Experimentally, CuInS2 (I-42d) has a volume of 21.22 Å³/atom (diffraction). CuAu-type CuInS2 was studied in r2SCAN+D3(BJ)-ATM, where its mean atomic volume equals 21 Å³/atom. As measured, PdSn (Pnma) has a volume of 18.74 Å³/atom (diffraction). PdSn (Pnma, no. 62) was studied in rev-vdW-DF2, where its mean atomic volume equals 20 Å³/atom. KClF2 (P63/mmc) was studied in PET-MAD-S 1.6 (machine-learned potential), where its mean atomic volume equals 23 Å³/atom. Within r2SCAN+SOC, Y3AsS2 (P-3m1) is found to have a mean atomic volume of 22 Å³/atom. Within HSE06, Lu4Pd3PtP4 (Fmm2, no. 42) is found to have a mean atomic volume of 18 Å³/atom. In the lab, Mg2NF (I41/amd) at ambient pressure shows a volume of 11.00 Å³/atom (diffraction). Within PET-OMat-S+D3(BJ) (machine-learned potential), L-Mg2NF (P = 10 GPa) is found to have a mean atomic volume of 10 Å³/atom. Within LDA, TiCu3 (P4/mmm, no. 123) is found to have a mean atomic volume of 12 Å³/atom. Within LDA, HfRh2Cu (Fm-3m, no. 225) is found to have a mean atomic volume of 14 Å³/atom. Within rev-vdW-DF2, Y2IrSi (Amm2, no. 38) is found to have a mean atomic volume of 22 Å³/atom. MnNi3S4 (P-43m, no. 215) ((110) biaxial strain, ε = -2.25%) was studied in r2SCAN, where its mean atomic volume equals 16 Å³/atom. Y4Zr4PbSb3 (I4mm, no. 107) was studied in r2SCAN, where its mean atomic volume equals 26 Å³/atom. In the lab, Al2Se3 (Cc) shows a volume of 24.63 Å³/atom (diffraction). Within PET-MAD-S 1.6+D3(BJ) (machine-learned potential), Al2Se3 (Cm, no. 8) is found to have a mean atomic volume of 23 Å³/atom. Within PBEsol, CsNbCl6 (R-3) (at 8 GPa) is found to have a mean atomic volume of 22 Å³/atom. Cu3Al5 (Pmm2, no. 25) was studied in PET-MAD-S 1.6 (machine-learned potential), where its mean atomic volume equals 14 Å³/atom. Sn3S5Te (P31m, no. 157) was studied in r2SCAN+rVV10, where its mean atomic volume equals 25 Å³/atom. Mg3Y3Zn2Al (P-62m, no. 189) was studied in r2SCAN, where its mean atomic volume equals 23 Å³/atom. TaRh (Cmcm, no. 63) was studied in LDA, where its mean atomic volume equals 15 Å³/atom. Within r2SCAN, CaMg2S3 (P-3m1, no. 164) is found to have a mean atomic volume of 19 Å³/atom. GeSi2 (Imma, no. 74) (uniaxial strain ε = -0.5% along [010]) was studied in r2SCAN, where its mean atomic volume equals 21 Å³/atom. In experiments on unstrained C (R-3m), the volume is 8.74 Å³/atom (diffraction). Within r2SCAN+rVV10, 3R graphite (C) ((0001) biaxial strain, ε = -2.4%) is found to have a mean atomic volume of 8 Å³/atom. Within r2SCAN, CsNaMoCl6 (P312, no. 149) ((0001) biaxial strain, ε = -1.2%) is found to have a mean atomic volume of 34 Å³/atom. Experiment gives AgGaTe2 (I-42d) a volume of 29.51 Å³/atom (diffraction). Within HSE06, AgGaTe2 (I-42d, no. 122) is found to have a mean atomic volume of 31 Å³/atom. ScGaN2 (Pmc21) was studied in rev-vdW-DF2, where its mean atomic volume equals 13 Å³/atom. Within PBEsol, Cs2MoCl4Br2 (I4/mmm) is found to have a mean atomic volume of 31 Å³/atom.